First-principles data

When β-PbCsBr$_3$ (-2% [100] uniaxial strain) is calculated with r²SCANh, the calculated bandgap energy is 2.69 eV.
When Cu$_2$CdBaP$_2$ [P$\bar{3}$m1, no. 164] is calculated with DFT-HSE06, the calculated bandgap energy is 0.00 eV.
When CuRhCa$_3$ [P2$_1$/m, no. 11] (-1.6% (100) biaxial strain) is calculated with AM05, the calculated bandgap energy is 0.00 eV.
Experiment gives HfSiS (P4/nmm) a band gap of 0 eV (PbFCl-type tetragonal, metallic, no gap). When HfSiS [P4/nmm] is calculated with DFT-PBEsol, the calculated bandgap energy is 0.00 eV.